First-principles data

In experiments on TiPt3 (Pm-3m), the volume is 14.80 Å³/atom (diffraction). Within PBEsol, L12 TiPt3 is found to have an average volume per atom of 15 Å3/atom.
SbFeO3 (R3m) (+0.75% uniaxial strain along [0001]) was studied in r2SCAN, where its a equals 5.627 Å, its lattice parameter c equals 7.174 Å, its density equals 5.712 g/cm^3, its ⟨d_NN⟩ equals 1.940 Å, its shortest Fe nearest-neighbour distance equals 1.918 Å and its maximum first-shell bond length around iron equals 1.918 Å.
A two-dimensional crystal of InCl (on the lattice of InBr) was studied in HSE06@PBE, where its ionization energy equals 6.0 eV.
In the lab, CuGaS2 (I-42d) shows a Debye temperature of 356 K (single crystal). Within LDA, CuGaS2 (R-3m) is found to have a Debye temperature from elastic wave velocities of 410.8 K.